Simulation summary

compound  symmetry  system  method  result  experiment
PbPt5  Cmmm, orthorhombic  fixed Pt5Ga cell  WC  average DOS within approximately ±0.2 eV of the Fermi level 0.861 states/eV per atom  -
CsLaO2  P63/mmc, hexagonal  -  r2SCAN  calculated density 5.962 g/cm³; average nearest-neighbor distance ⟨d_NN⟩ 2.640 Å; lattice parameter a 3.769 Å; c-axis length 13.76 Å; mean distance between the cesium site and the 6 closest atoms 3.138 Å  -
baddeleyite-type NbNO  P21/c  +0.5% biaxial strain in the (010) plane  r²SCAN+D3(BJ)  lowest ω_opt(Γ) (< 0 if imaginary) 152.6 cm-1; direction-averaged optical dielectric constant 9.375; orientationally averaged refractive index in the long-wavelength limit 3.062  -
ScYZr  I4mm, tetragonal  -  optB88-vdW  average DOS within approximately ±0.2 eV of the Fermi level 1.519 states/eV per atom; average Fermi velocity 2.371 10⁵ m/s  -
rutile-type O2Si  -  uniaxial [100] strain of -1%  r2SCAN  lowest ω_opt(Γ) (< 0 if imaginary) 234.2 cm-1; directionally averaged lattice thermal conductivity κ_L at room temperature 92.75 W/(m·K); phonon thermal conductivity perpendicular to the c-axis at room temperature 74.07 W/(m·K); lattice thermal conductivity parallel to c (300 K) 130.1 W/(m·K); lattice thermal conductivity (κ_xx + κ_yy + κ_zz)/3 at room temperature with one isotope per element 95.03 W/(m·K)  unstrained O2Si (P42/mnm): thermal conductivity = 80 W/(m K) (single crystal, 295 K, time-domain thermoreflectance)
CuLa2LiO2Te2  P-4m2, tetragonal  -  MACE-MPA-0 (machine-learned potential)  stiffness matrix element C44 28.26 GPa; ν_VRH 0.291; longitudinal sound velocity v_l (polycrystalline) 4.121 km s⁻¹; v_t (polycrystal) 2.238 km s⁻¹; θ_D from the mean sound velocity 269.9 K  -
FrK2O4Ta  I-42m, tetragonal  -  HISS  mean atomic volume 22.1 Å³ per atom  -
O2Se  Fdd2, orthorhombic  -  DD-r²SCANH  calculated minimum direct band gap 5.303 eV  -